DFT results

[DFT (PBEsol)] intermetallic Zr2RhAuSn2 in R3m: ΔHf = -0.78 eV per atom
[DFT (PBEsol)] cubic PbHfO3: atomic volume = 13.8 Å³/atom; vs lab value: PbHfO3 (Pbam): volume 14.12 Å³/atom (diffraction)
[DFT (PBE)] chromium manganese boride (CrMnB8) in C2/m, +2.4% [100] uniaxial strain, lateral dimensions fixed: mean nearest-neighbour (NN) spacing = 1.811 Å, d_min(B–first shell) = 1.739 Å, maximum first-shell bond length around boron = 2.235 Å
[PET-MAD-S 1.6 (machine-learned potential)] potassium magnesium antimonide (KMgSb) in P4/nmm, (001)-plane biaxial strain: -4.5%, cell clamped out of plane: strain-induced change in total energy = 27.39 meV per atom, average in-plane stress (tensile positive) = -3.416 GPa
[PBE+D4] trigonal Te (remark: doubtful: so small a gap may close between the k-points): theoretical bandgap = 0.09 eV; vs lab value: band gap 0.33 eV (0 K)
[DFT (PBEsol)] hexagonal close-packed Mo (remark: doubtful: it includes the strain energy of another functional's geometry): energy relative to bcc = 455.6 meV per atom
[DFT (PBEsol)] cubic perovskite BaMoO3 in Pm-3m (remark: without LO-TO splitting): highest-frequency Γ mode without LO–TO splitting = 561 cm-1
[SevenNet-0 (machine-learned potential)] BaPbHf2O6 in P4/mmm, +0.8% biaxial strain in the (001) plane: strain-induced change in total energy = 1.996 meV per atom, average in-plane stress (tensile positive) = 2.686 GPa
[HSE06@PBE] calcium tin oxide (CaSn3O4), atomically thin sheet: theoretical minimum direct energy gap = 2.682 eV
[DFT (PBE)] orthorhombic BaTiO3: conduction-band effective mass = 0.84 mₑ; vs lab value: BaTiO3 (phase not stated): electron mass 10 m_e (smallest effective mass, slightly oxygen-deficient)
[DFT-LDA] indium sulfide (InS) in R3m (remark: doubtful: it includes the strain energy of another functional's geometry): ΔHf = -0.60 eV per atom; vs lab value: InS (Pnnm): formation enthalpy -138.1 kJ/mol (298.15 K)
[LAK] scandium tantalum oxide (ScTaO4) in P-1, +1.5% [100] uniaxial strain, lateral dimensions fixed: theoretical minimum direct energy gap = 4.177 eV
[MACE-MPA-0 (machine-learned potential)] beta-AgAlO2, (010)-plane biaxial strain: +2.4%, cell clamped out of plane: strain-induced change in total energy = 9.601 meV per atom, average in-plane stress (tensile positive) = 4.611 GPa
[r2SCAN meta-GGA] aluminum indium arsenide (Al3InAs4) in P-43m, uniaxial strain ∥ [110]: -1%: atomic volume = 24.0 Å³/atom
[DFT (PBE)] potassium tantalum niobium oxide (K2TaNbO6) in P4/mmm (remark: doubtful): hole effective mass mh* harmonically averaged over directions = 1.818 mₑ
[r2SCAN meta-GGA] spinel NiCr2O4 in Fd-3m: atomic volume = 10.2 Å³/atom; vs lab value: volume 10.24 Å³/atom (302 K, diffraction)
[DFT (PBEsol)] Ga3P2As in P3m1, -0.8% biaxial strain parallel to (0001): hole effective mass mh* harmonically averaged over directions = 0.171 mₑ, strain-induced change in total energy = 1.670 meV per atom, average in-plane stress (tensile positive) = -1.498 GPa
[MACE-MPA-0 (machine-learned potential)] intermetallic MgLu2Ga in Fm-3m: atomic volume = 23.2 Å³/atom
[DFT (PBEsol)] magnesium zinc oxide (MgZnO2) in P3m1: ΔHf = -2.06 eV per atom
[WC] La2GeSiO7 in Cm: conduction-band effective mass = 0.53 mₑ
[SevenNet-0 (machine-learned potential)] titanium ruthenium iridium oxide (TiRuIr2O8) in Cmm2: bulk modulus B0 = 237 GPa
[MS2] intermetallic CuIn2 in Amm2: near-Fermi-level density of states (DOS, window half-width ≈ 0.2 eV) = 0.385 states/eV per atom
[DFT (PBEsol)] lead chloride (PbCl2) in Fm-3m, uniaxial strain ∥ [110]: +1.5%: density = 5.543 g/cm³, mean nearest-neighbour (NN) spacing = 2.987 Å, d_min(Pb–first shell) = 2.987 Å, maximum first-shell bond length around lead = 3.017 Å, average strain perpendicular to the loading direction = -0.575 %; vs lab value: unstrained PbCl2 (cotunnite, Pnma): density 5.8 g/cm³ (298 K)
[DFT (PBE)] Ni: bulk modulus B0 = 197 GPa; vs lab value: bulk modulus 190 GPa (fcc)